- rhombohedral scandium vanadium nitride (ScVN2) (R-3m, No. 166), on the lattice of ScTiN2: PET-MAD-S 1.6 (machine-learned potential) lowest optical-branch frequency at the BZ center (negative for an imaginary mode) 172.7 cm-1
- AlB2-type ScB2 (P6/mmm), +3% uniaxial strain along [0001]: DFT-PBEsol cell length a 3.117 Å, c 3.594 Å, density ρ 3.657 g/cm3, mean nearest-neighbour distance 2.047 Å, shortest bond length from Sc to its first coordination sphere 2.543 Å, first-shell Sc bond distance (max.) 2.543 Å; vs lab value: unstrained ScB2 (AlB2 type, P6/mmm): a = 3.148 Å (X-ray powder diffraction); unstrained ScB2 (hexagonal, P6/mmm): density = 3.67 g/cm³
- monoclinic LaHS2 (P21/m, No. 11), -3% uniaxial strain along [100]: DFT-HSE06 theoretical VBM–CBM gap 3.38 eV
- monoclinic Mo2ReSSe5 (Cm, No. 8): r2SCAN+rVV10 formation energy from the elements -0.60 eV atom⁻¹
- rhombohedral cobalt platinum hydride (CoPtH6) (R-3, No. 148): mBEEF V/N 7.3 A^3/atom
- orthorhombic magnesium mercury zinc selenide (Mg2HgZnSe4) (Pmm2, No. 25): DFT-PBEsol theoretical VBM–CBM gap 0.99 eV
- K2BaMo2O8 (R-3m): DFT-PBEsol electron band mass 2.40 m0
- rhombohedral C3H12GaN (R3m, No. 160): HSE06+D3 theoretical Eg (direct) 6.997 eV
- orthorhombic Al4P2AsSb (Pmm2, No. 25), at 0.5 GPa: DFT-r2SCAN first-shell As bond distance (max.) 2.456 Å, ΔV/V -0.644 %
- trigonal Li3YSc2S3Te3 (P31m, No. 157): DFT-r2SCAN static εr 13.5
- rhombohedral magnesium mercury zinc telluride (MgHg2ZnTe4) (R3m, No. 160): DFT-r2SCAN mh* (harmonic average over directions) 0.106 m0
- tetragonal rubidium calcium chloride (Rb2CaCl4) (I4/mmm, No. 139): DFT-PBEsol V/N 32.6 A^3/atom
- B19 WIr (Pmma, No. 51), -0.8% biaxial strain in the (001) plane: PET-OMat-S (machine-learned potential) lowest optical-branch frequency at the BZ center (negative for an imaginary mode) 87.45 cm-1
- monoclinic yttrium silver selenide (YAgSe2) (C2/m, No. 12), -0.5% biaxial strain in the (010) plane: DFT-r2SCAN cell length a 15.50 Å, length of lattice vector b 4.204 Å, c 7.181 Å, density ρ 5.649 g/cm3, mean nearest-neighbour distance 2.696 Å, shortest bond length from Y to its first coordination sphere 2.864 Å; vs lab value: unstrained YAgSe2 (orthorhombic, AgErSe2 type, P212121): density = 5.79 g/cm³ (X-ray density)
- triclinic indium iron fluoride (InFeF6) (P-1, No. 2), -1.5% uniaxial strain along [11-20]: r2SCAN+rVV10 highest spin moment of any atom 4.184 Bohr magnetons, E_strained − E_unstrained 0.377 meV per atom, stress along the uniaxial loading direction (positive for tension) -0.636 GPa
- tetragonal intermetallic Hf2WIn (P4/mmm, No. 123): PET-OMat-S (machine-learned potential) C44 78.10 GPa, Poisson's ratio νH in the Hill approximation 0.300, longitudinal acoustic velocity (polycrystalline average) 3.814 km s⁻¹, transverse wave speed cT in a polycrystalline solid 2.039 km s⁻¹, Debye temperature derived from elastic moduli 248.6 K
- monoclinic ordered PbS0.25Te0.75 (C2/m, No. 12), +1.5% uniaxial strain along [010]: MACE-MPA-0 (machine-learned potential) E_strained − E_unstrained 0.993 meV per atom, stress along the uniaxial loading direction (positive for tension) 0.642 GPa
- Al3PAs2 (I-4m2), +1% biaxial strain in the (001) plane: DFT-PBEsol E_strained − E_unstrained 1.515 meV per atom, mean biaxial stress (tension positive) 1.105 GPa
- tetragonal rubidium sodium zinc phosphide (RbNaZn2P2) (P4mm, No. 99): DFT-PBEsol electron band mass 0.11 m0
- rhombohedral tin lead sulfide (SnPbS2) (R-3m, No. 166): DFT-HSE06 theoretical VBM–CBM gap 0.24 eV; vs lab value: SnPbS2 (Pnma): optical gap = 1.05 eV
- tetragonal rubidium sodium magnesium arsenide (RbNaMg2As2) (P4mm, No. 99), on the lattice of KNaMg2As2: DFT-PBEsol (remark: without LO-TO splitting) highest Γ-point phonon frequency 302 cm-1
- Be2SbN3 (Cmc21), at 10 GPa: PET-MAD-S 1.6+D3(BJ) (machine-learned potential) V/N 9.1 A^3/atom
- orthorhombic intermetallic ScTiIn (Cmcm, No. 63): DFT-r2SCAN DOS within ~0.4 eV of EF 0.511 states/eV per atom, spin polarization near EF 49.75 %, highest Gamma-point phonon wavenumber of the calculated cell 242.5 cm-1, highest spin moment of any atom 1.578 Bohr magnetons
- trigonal zinc oxide (P3m1, No. 156): DFT-HSE06 V/N 11.9 A^3/atom; vs lab value: ZnO (P63mc): volume = 11.90 Å³/atom (293 K, diffraction)
- HfTiAu2 (P4mm), -0.75% biaxial strain in the (001) plane: HSE12 DOS within ~0.2 eV of EF 0.354 states/eV per atom, average vF 6.200 10⁵ m/s, E_strained − E_unstrained 1.378 meV per atom, mean biaxial stress (tension positive) -1.663 GPa
- monoclinic GeSn4C (Cm, No. 8): DFT-r2SCAN V/N 25.7 A^3/atom
- trigonal barium metatantalate (P-31m, No. 162): PET-OMat-S (machine-learned potential) lowest optical-branch frequency at the BZ center (negative for an imaginary mode) 30.39 cm-1, mean κ_lat (T = 300 K) 3.186 W m⁻¹ K⁻¹, lattice thermal conductivity perpendicular to the c axis at 300 K 3.884 W m⁻¹ K⁻¹, c-axis κ_lat at 300 K 1.790 W m⁻¹ K⁻¹, average κL at 300 K (isotopically pure) 3.189 W m⁻¹ K⁻¹
- monoclinic Ga2Al2As3Sb (C2, No. 5), -3% biaxial strain in the (001) plane: optB86b-vdW V/N 23.8 A^3/atom
- tetragonal Cs2Li4BrCl5 (I-42m, No. 121): DFT-PBEsol incompressibility 22 GPa
- hexagonal Ru6Ge2Si (P-6, No. 174): SOGGA V/N 13.7 A^3/atom
- Rb4OSe (P4/mmm): DFT (LDA) formation energy from the elements -1.08 eV atom⁻¹
- TaTi2W3C3 (P3m1): DFT-HSE06 (remark: doubtful: it includes the strain energy of another functional's geometry) formation energy from the elements -0.48 eV atom⁻¹